In$_{2}$PSb (space group C2/m, No. 12) by PET-OMAD-S (machine-learned potential) => average volume per atom 23.8 Å³/atom
3R-GaSe by HSE06+D3 => average volume per atom 25.0 Å³/atom [experiment: GaSe (P63/mmc): volume = 24.13 Å³/atom (diffraction)]
SrGa2Se2Te2 (space group Cccm) by DFT (r2SCAN) => average volume per atom 30.8 Å³/atom
In$_{2}$Ga$_{2}$NSb$_{3}$ (space group P3m1, No. 156) by PET-MAD-S 1.6 (machine-learned potential) => average volume per atom 27.3 Å³/atom
SrCuIn$_{2}$Ge (space group I4mm, No. 107) by hybrid DFT (HSE06) => average volume per atom 23.3 Å³/atom
W$_{4}$Si$_{3}$Ge$_{5}$ (space group Imm2, No. 44) by optB88-vdW => average volume per atom 14.9 Å³/atom
YMo$_{2}$Si$_{2}$C (space group P4/mmm, No. 123) by PBEsol+SOC => average volume per atom 15.3 Å³/atom
IrPtCuAl (space group F$\bar{4}$3m, No. 216) by WC => average volume per atom 13.4 Å³/atom
Ge$_{5}$C$_{3}$ (space group R3m, No. 160) by MS0 => average volume per atom 15.1 Å³/atom
NiAg$_{3}$ (space group P4/mmm, No. 123) by WC => average volume per atom 15.0 Å³/atom
CsIrTe$_{2}$ (space group P6$_{3}$/mmc, No. 194) by DFT (PBEsol) => average volume per atom 29.8 Å³/atom
Ta$_{2}$CoRu$_{5}$ (space group I4/mmm, No. 139), at a pressure of 1.5 GPa by MACE-MPA-0 (machine-learned potential) => average volume per atom 14.4 Å³/atom
BaPtTeO$_{6}$ (space group P312, No. 149) by DFT (r2SCAN) => average volume per atom 15.5 Å³/atom
In$_{3}$As$_{2}$ (space group R$\bar{3}$m, No. 166) by DFT (r2SCAN) => average volume per atom 24.3 Å³/atom
Hg3SSe2 (space group P3m1) by MACE-MPA-0 (machine-learned potential) => average volume per atom 29.7 Å³/atom
Ti$_{2}$TaNbRu$_{4}$ (space group P4/mmm, No. 123) by r2SCAN+D3(BJ) => average volume per atom 14.9 Å³/atom
BeCdGeO$_{4}$ (space group I$\bar{4}$, No. 82) by hybrid DFT (HSE06) => average volume per atom 12.1 Å³/atom
BiCuSeO (space group P4/nmm, No. 129), at a pressure of 3 GPa by LDA+SOC => average volume per atom 16.0 Å³/atom
NaNbOCl$_{4}$ (space group C2, No. 5) by rVV10 => average volume per atom 22.9 Å³/atom
Hf$_{3}$SSe$_{4}$Te (space group P3m1, No. 156) by HSE06+D3(BJ) => average volume per atom 24.0 Å³/atom
HfZrMoCu (space group F$\bar{4}$3m, No. 216) by DFT (LDA) => average volume per atom 16.7 Å³/atom
CsN3 (space group R-3m) by mBEEF => average volume per atom 28.2 Å³/atom
MgTe (space group Fm-3m), +3% biaxial strain in the (111) plane by DFT (r2SCAN) => average volume per atom 27.4 Å³/atom [experiment: unstrained MgTe (P63mc): volume = 32.42 Å³/atom (diffraction)]
BiSbTe2Cl2 (space group Pm) by HSE06+D3 => average volume per atom 32.6 Å³/atom
Sr$_{2}$AlIn$_{3}$ (space group Cm, No. 8) by MACE-MPA-0 (machine-learned potential) => average volume per atom 28.8 Å³/atom
Zr$_{4}$Cu (space group I4/mmm, No. 139) by SG4 => average volume per atom 20.1 Å³/atom
ZnGeP$_{2}$ (space group P$\bar{4}$m2, No. 115) by DFT (r2SCAN) => average volume per atom 19.8 Å³/atom [experiment: ZnGeP2 (I-42d): volume = 20.05 Å³/atom (diffraction)]
Ti$_{2}$RhPt (space group P4/mmm, No. 123) by GAM => average volume per atom 15.4 Å³/atom
Ca6ZrSe8 (space group Fm-3m), at 1 GPa by r2SCAN+D3(BJ)-ATM => average volume per atom 26.2 Å³/atom
PdNi$_{3}$Ge$_{2}$ (space group P4mm, No. 99) by DFT (LDA) => average volume per atom 12.4 Å³/atom
V$_{2}$Ru$_{3}$In (space group P4/mmm, No. 123) by PET-MAD-S 1.6 (machine-learned potential) => average volume per atom 14.6 Å³/atom
Zr$_{3}$HfCN$_{3}$ (space group I4mm, No. 107) by DFT (PBEsol) => average volume per atom 11.9 Å³/atom